Simulation summary

[rev-vdW-DF2] orthorhombic PbSiO₃ (Pmmn): mean atomic volume = 14.1 Å3/atom [observed: PbSiO3 (P2/c): volume = 14.93 Å³/atom (diffraction)]
[r2SCAN] Mo2CrRuN4 (P-3m1), P-3m1 order with 9% unlike pairs: mean atomic volume = 9.6 Å3/atom
[r2SCAN+D3(BJ)] Y2CAt2 (P-3m1): mean atomic volume = 28.3 Å3/atom
[PBEsol] cubic scandium gallium bromide (ScGaBr₆) (Fm3̄m): mean atomic volume = 34.0 Å3/atom
[HSE06] Cs2KRbMg2Cd2Sb4 (Fmm2), -1.2% uniaxial strain along [100]: mean atomic volume = 35.4 Å3/atom
[MACE-MPA-0 (machine-learned potential)] BaCuBiS3 (P21/m), +0.75% uniaxial strain along [010]: mean atomic volume = 26.1 Å3/atom
[r2SCAN] monoclinic molybdenum arsenide (Mo₂As₃) (C2/m), ε_[001] = -1%, uniaxial: mean atomic volume = 17.3 Å3/atom
[SevenNet-0 (machine-learned potential)] trigonal sodium thorium antimonide (Na₂ThSb₂) (P3̄m1): mean atomic volume = 31.9 Å3/atom
[r2SCAN] trigonal scandium carbide (Sc₆C) (P3̄1m): mean atomic volume = 22.4 Å3/atom
[r2SCAN] orthorhombic cesium niobium oxide (Cs₃NbO₄) (Imm2): mean atomic volume = 26.2 Å3/atom
[rSCAN] B20 CrGe (P2₁3) (remark: doubtful): mean atomic volume = 13.9 Å3/atom
[PET-OMat-S (machine-learned potential)] orthorhombic LaRuIrAsP (C222): mean atomic volume = 18.9 Å3/atom